DFT results

Pt₂CsSe₃ (R-3m, No. 166); r²SCAN+rVV10; pressure dependence ∂νi/∂P of the highest-frequency vibration: 3.0 cm-1/GPa; −d ln ω_max/d ln V: 0.37; lowest Grüneisen parameter among modes from 50 cm-1 upward: -0.1; B: 29 GPa
FeTaTe3 (P21/m); r²SCAN+rVV10; pressure dependence ∂νi/∂P of the highest-frequency vibration: 3.7 cm-1/GPa; −d ln ω_max/d ln V: 0.35; lowest Grüneisen parameter among modes from 50 cm-1 upward: 0.2; B: 25 GPa
MgSr₂As₂ (Cmc2₁, No. 36); r²SCAN+rVV10; pressure dependence ∂νi/∂P of the highest-frequency vibration: 7.6 cm-1/GPa; −d ln ω_max/d ln V: 1.15; lowest Grüneisen parameter among modes from 50 cm-1 upward: 0.4; B: 43 GPa
ZnIn4P4S (R3m); r²SCAN+rVV10; pressure dependence ∂νi/∂P of the highest-frequency vibration: 5.7 cm-1/GPa; −d ln ω_max/d ln V: 1.11; lowest Grüneisen parameter among modes from 50 cm-1 upward: -1.6; B: 70 GPa
chalcopyrite ZnGeN₂; r2SCAN meta-GGA; pressure dependence ∂νi/∂P of the highest-frequency vibration: 5.0 cm-1/GPa; −d ln ω_max/d ln V: 1.22; lowest Grüneisen parameter among modes from 50 cm-1 upward: 0.42; B: 188 GPa
Mg₂BaP₂ (P-3m1, No. 164); r²SCAN+rVV10; pressure dependence ∂νi/∂P of the highest-frequency vibration: 4.8 cm-1/GPa; −d ln ω_max/d ln V: 0.86; lowest Grüneisen parameter among modes from 50 cm-1 upward: 0.8; B: 56 GPa
Ti₂ScN₃ (Immm, No. 71); r2SCAN meta-GGA; pressure dependence ∂νi/∂P of the highest-frequency vibration: 3.8 cm-1/GPa; −d ln ω_max/d ln V: 1.66; lowest Grüneisen parameter among modes from 50 cm-1 upward: 1.33; B: 265 GPa
Mg₂Ba₂B₂TeO₁₀ (Cmce, No. 64); r2SCAN meta-GGA; pressure dependence ∂νi/∂P of the highest-frequency vibration: 7.5 cm-1/GPa; −d ln ω_max/d ln V: 0.60; lowest Grüneisen parameter among modes from 50 cm-1 upward: -0.2; B: 108 GPa
Cu₃ErBa₂O₆ (P4/mmm, No. 123); r2SCAN meta-GGA; pressure dependence ∂νi/∂P of the highest-frequency vibration: 7.0 cm-1/GPa; −d ln ω_max/d ln V: 1.07; lowest Grüneisen parameter among modes from 50 cm-1 upward: 0.65; B: 96 GPa
monoclinic NbNdO₄; r2SCAN meta-GGA; pressure dependence ∂νi/∂P of the highest-frequency vibration: 2.4 cm-1/GPa; −d ln ω_max/d ln V: 0.35; B: 116 GPa
Nb₃Ba₄O₁₀ (I4/mmm, No. 139); r2SCAN meta-GGA; pressure dependence ∂νi/∂P of the highest-frequency vibration: 4.9 cm-1/GPa; −d ln ω_max/d ln V: 1.33; lowest Grüneisen parameter among modes from 50 cm-1 upward: 0.2; B: 149 GPa
Ti2AlC (R-3m); r2SCAN meta-GGA; pressure dependence ∂νi/∂P of the highest-frequency vibration: 4.2 cm-1/GPa; −d ln ω_max/d ln V: 0.91; lowest Grüneisen parameter among modes from 50 cm-1 upward: 0.74; B: 142 GPa; vs experiment: Ti2AlC (MAX phase, P63/mmc): bulk modulus = 144 GPa
blue gold (In₂Au); r2SCAN meta-GGA; pressure dependence ∂νi/∂P of the highest-frequency vibration: 4.6 cm-1/GPa; −d ln ω_max/d ln V: 2.50; lowest Grüneisen parameter among modes from 50 cm-1 upward: 2.0; B: 65 GPa
Hf3AlN (Cmcm); r2SCAN meta-GGA; pressure dependence ∂νi/∂P of the highest-frequency vibration: 4.7 cm-1/GPa; −d ln ω_max/d ln V: 1.43; lowest Grüneisen parameter among modes from 50 cm-1 upward: 0.8; B: 162 GPa; vs experiment: Hf3AlN (phase not stated): bulk modulus = 149 GPa (ceramic)
Ga₁₆Rh₇Hf₆ (Fm-3m, No. 225); r2SCAN meta-GGA; pressure dependence ∂νi/∂P of the highest-frequency vibration: 3.2 cm-1/GPa; −d ln ω_max/d ln V: 1.90; lowest Grüneisen parameter among modes from 50 cm-1 upward: 1.06; B: 155 GPa
Au₁₁PdLa (C2/m, No. 12); r2SCAN meta-GGA; pressure dependence ∂νi/∂P of the highest-frequency vibration: 4.2 cm-1/GPa; −d ln ω_max/d ln V: 2.65; lowest Grüneisen parameter among modes from 50 cm-1 upward: 2.2; B: 129 GPa
Ba2Mn2Sb2O (P63/mmc); r²SCAN+rVV10; pressure dependence ∂νi/∂P of the highest-frequency vibration: 5.4 cm-1/GPa; −d ln ω_max/d ln V: 0.44; lowest Grüneisen parameter among modes from 50 cm-1 upward: 0.44; B: 49 GPa
LaPdAs (P63/mmc); r2SCAN meta-GGA; pressure dependence ∂νi/∂P of the highest-frequency vibration: 4.3 cm-1/GPa; −d ln ω_max/d ln V: 2.04; lowest Grüneisen parameter among modes from 50 cm-1 upward: 0.5; B: 96 GPa
Mo₅B₂P (I4/mcm, No. 140); r2SCAN meta-GGA; pressure dependence ∂νi/∂P of the highest-frequency vibration: 3.1 cm-1/GPa; −d ln ω_max/d ln V: 1.48; lowest Grüneisen parameter among modes from 50 cm-1 upward: 0.9; B: 289 GPa
Fe₂ErB₂ (I4/mmm, No. 139); r2SCAN meta-GGA; pressure dependence ∂νi/∂P of the highest-frequency vibration: 3.2 cm-1/GPa; −d ln ω_max/d ln V: 0.92; B: 162 GPa
IrRu₃O₈ (Immm, No. 71); r2SCAN meta-GGA; pressure dependence ∂νi/∂P of the highest-frequency vibration: 5.0 cm-1/GPa; −d ln ω_max/d ln V: 1.82; lowest Grüneisen parameter among modes from 50 cm-1 upward: -2.55; B: 259 GPa
Li3As (P63/mmc); r2SCAN meta-GGA; pressure dependence ∂νi/∂P of the highest-frequency vibration: 13.8 cm-1/GPa; −d ln ω_max/d ln V: 1.07; lowest Grüneisen parameter among modes from 50 cm-1 upward: -0.49; B: 37 GPa
AlIn₂As₃ (I-4m2, No. 119); r²SCAN+rVV10; pressure dependence ∂νi/∂P of the highest-frequency vibration: 5.1 cm-1/GPa; −d ln ω_max/d ln V: 0.95; lowest Grüneisen parameter among modes from 50 cm-1 upward: -1.6; B: 66 GPa
L10 FePt (P4/mmm); r2SCAN meta-GGA; pressure dependence ∂νi/∂P of the highest-frequency vibration: 2.7 cm-1/GPa; −d ln ω_max/d ln V: 2.48; lowest Grüneisen parameter among modes from 50 cm-1 upward: 2.48; B: 219 GPa; vs experiment: FePt (L1_0 tetragonal, P4/mmm): bulk modulus = 231 GPa (300 K, high-pressure synchrotron powder XRD)